Simulation summary

r²SCAN run on Ba3SiI2 (Fddd) finished: cell parameter a = 10.15 angstrom, b = 14.18 angstrom, lattice constant c = 29.76 angstrom; vs lab value: a = 10.057, b = 14.064, c = 29.526 Å (diffraction, on the paper's own axes)
HSE06 run on gamma-YDS, S_O defect (site 3 of 4), 7.14% S doping finished: cell parameter a = 4.743 angstrom, b = 10.99 angstrom, lattice constant c = 5.753 angstrom, average distance from the dopant atom to the nearest neighboring atom = 2.105 angstrom, ΔV_atom/V_atom = 4.614 %
r²SCAN run on Sr2AlNbO6 (Fm-3m), Hg substituting for Al, 1 in 4 finished: cell parameter a = 7.902 angstrom, average bond length at the dopant site (6 nearest neighbors) = 2.136 angstrom, ΔV_atom/V_atom = 4.497 %
r²SCAN run on YNi3 (C2/m), Lu substituting for Y (16-fold site), 1 in 9 finished: cell parameter a = 8.532 angstrom, b = 4.925 angstrom, lattice constant c = 8.516 angstrom, average bond length at the dopant site (16 nearest neighbors) = 2.965 angstrom, ΔV_atom/V_atom = -0.443 %
r²SCAN run on Hf4C2SbAs (No. 187) finished: cell parameter a = 3.419 angstrom, lattice constant c = 13.09 angstrom
r²SCAN run on TaSi2 (P3112), Ru substituting for Ta, 1 in 9 finished: cell parameter a = 4.739 angstrom, lattice constant c = 6.558 angstrom, average bond length at the dopant site (10 nearest neighbors) = 2.670 angstrom, ΔV_atom/V_atom = -1.428 %
HSE06 run on CdInBr3 (No. 62) finished: cell parameter a = 9.905 angstrom, b = 4.151 angstrom, lattice constant c = 15.71 angstrom; vs lab value: a = 9.447, b = 4.105 Å (on the paper's own axes)
HSE06 run on double perovskite lanthanum zinc titanate, Se_O defect (site 3 of 3), sublattice concentration 1/24 finished: cell parameter a = 5.616 angstrom, b = 5.816 angstrom, lattice constant c = 9.784 angstrom, average bond length at the dopant site (2 nearest neighbors) = 2.372 angstrom, ΔV_atom/V_atom = 5.226 %
r²SCAN+D3(BJ) run on Ti2Zr3S10 (No. 2), Sb_S defect (site 2 of 5), sublattice concentration 1/20 finished: cell parameter a = 3.564 angstrom, b = 6.898 angstrom, lattice constant c = 13.68 angstrom, average bond length at the dopant site (3 nearest neighbors) = 2.893 angstrom, ΔV_atom/V_atom = 1.076 %
r²SCAN run on chalcopyrite silver aluminum disulfide, Pt_Ag defect, sublattice concentration 1/8 finished: cell parameter a = 5.725 angstrom, lattice constant c = 10.24 angstrom, average bond length at the dopant site (4 nearest neighbors) = 2.437 angstrom, ΔV_atom/V_atom = -1.226 %
PBEsol run on MnAl, (100) film, about 8 Å thick (on the ordered crystal's own axes) finished: cell parameter a = 2.731 angstrom, b = 4.376 angstrom, mean nearest-neighbour distance = 2.565 angstrom, thickness excluding van der Waals radii = 6.662 angstrom
PBEsol run on PdNi7 (P4/mmm), Pt substituting for Ni (site 3 of 4), 14.3% Pt finished: cell parameter a = 2.599 angstrom, lattice constant c = 13.77 angstrom, average bond length at the dopant site (12 nearest neighbors) = 2.606 angstrom, ΔV_atom/V_atom = 5.948 %
r²SCAN run on Nb6IrNi (Pm-3), Au substituting for Ir, 1 in 4 finished: cell parameter a = 5.119 angstrom, average bond length at the dopant site (12 nearest neighbors) = 2.898 angstrom, ΔV_atom/V_atom = 0.606 %
r²SCAN run on Hf5Ru6Sn (Immm), Sc substituting for Hf (site 2 of 3), 5% Sc finished: cell parameter a = 4.554 angstrom, b = 6.450 angstrom, lattice constant c = 13.68 angstrom, average bond length at the dopant site (8 nearest neighbors) = 2.814 angstrom, ΔV_atom/V_atom = -0.165 %
r²SCAN run on Zr5Ga4 (P63/mcm), Ta substituting for Zr (14-fold site), 1 in 20 finished: cell parameter a = 8.359 angstrom, lattice constant c = 5.717 angstrom, average bond length at the dopant site (14 nearest neighbors) = 3.096 angstrom, ΔV_atom/V_atom = -1.002 %
r²SCAN run on Ga9Ag2Mg3 (No. 12), In_Ag defect, sublattice concentration 1/4 finished: cell parameter a = 12.98 angstrom, b = 9.972 angstrom, lattice constant c = 4.233 angstrom, average bond length at the dopant site (11 nearest neighbors) = 2.951 angstrom, ΔV_atom/V_atom = 2.976 %
r²SCAN run on ZnPd6Zr (No. 123) finished: cell parameter a = 5.612 angstrom, lattice constant c = 3.889 angstrom
PBEsol run on SiS2, (010) film, about 12 Å thick finished: cell parameter a = 5.732 angstrom, b = 5.828 angstrom, mean nearest-neighbour distance = 2.088 angstrom, thickness excluding van der Waals radii = 10.76 angstrom
r²SCAN run on Cd3MgTe4 (No. 6), In_Cd defect (site 3 of 3), sublattice concentration 1/12 finished: cell parameter a = 7.593 angstrom, b = 4.637 angstrom, lattice constant c = 8.027 angstrom, average bond length at the dopant site (4 nearest neighbors) = 2.965 angstrom, ΔV_atom/V_atom = 1.216 %
PBEsol run on AlIn7As8 (No. 119) finished: cell parameter a = 8.541 angstrom, lattice constant c = 12.08 angstrom
HSE06 run on potassium tetrabromoplatinate (No. 123) finished: cell parameter a = 7.475 angstrom, lattice constant c = 4.424 angstrom; vs lab value: a = 7.35, c = 4.326 Å (cell quoted from ICSD 6063)
r²SCAN run on CuCo4Nb (No. 216) finished: cell parameter a = 6.632 angstrom
r²SCAN run on PtGeS (No. 29) finished: cell parameter a = 5.895 angstrom, b = 5.936 angstrom, lattice constant c = 5.867 angstrom, density = 9.699 g/cm^3, mean nearest-neighbour distance = 2.370 angstrom, smallest interatomic separation = 2.326 angstrom
r²SCAN+D3(BJ) run on GaS (R-3m), C substituting for S, 1 in 14 finished: cell parameter a = 3.575 angstrom, lattice constant c = 22.87 angstrom, ΔV_atom/V_atom = -2.057 %
r²SCAN+D3(BJ) run on 6R-tantalum(IV) selenide, As_Se defect (site 1 of 4), sublattice concentration 1/16 finished: cell parameter a = 3.466 angstrom, lattice constant c = 37.74 angstrom, average bond length at the dopant site (3 nearest neighbors) = 2.560 angstrom, ΔV_atom/V_atom = -0.339 %
PBEsol run on L21 AlRh2Mn, Ni_Mn defect, sublattice concentration 1/8 finished: cell parameter a = 5.950 angstrom, average bond length at the dopant site (8 nearest neighbors) = 2.558 angstrom, ΔV_atom/V_atom = -0.376 %
r²SCAN run on Au3Ni (No. 123) finished: cell parameter a = 2.926 angstrom, lattice constant c = 7.348 angstrom
r²SCAN run on Ta2MoAl8Ni (P3m1) finished: cell parameter a = 5.107 angstrom, lattice constant c = 7.900 angstrom, density = 6.815 g/cm^3, mean nearest-neighbour distance = 2.564 angstrom, mean Ta–neighbor distance (16 nearest neighbors) = 2.940 angstrom
r²SCAN run on HgCd3Se4 (No. 6), Au_Cd defect (site 1 of 3), sublattice concentration 1/12 finished: cell parameter a = 7.096 angstrom, b = 4.337 angstrom, lattice constant c = 7.489 angstrom, average bond length at the dopant site (4 nearest neighbors) = 2.592 angstrom, ΔV_atom/V_atom = -0.794 %
PBEsol run on Cd2Pb3S5 (No. 12) finished: cell parameter a = 6.997 angstrom, b = 4.031 angstrom, lattice constant c = 16.60 angstrom
r²SCAN run on Rh2RuTa (No. 123), Ir_Ru defect, sublattice concentration 1/8 finished: cell parameter a = 3.849 angstrom, lattice constant c = 3.901 angstrom, average bond length at the dopant site (12 nearest neighbors) = 2.740 angstrom, ΔV_atom/V_atom = 0.097 %
rVV10 run on hexagonal gallium(II) telluride finished: cell parameter a = 4.162 angstrom, lattice constant c = 16.90 angstrom; vs lab value: a = 4.06, c = 16.96 Å (GaS type)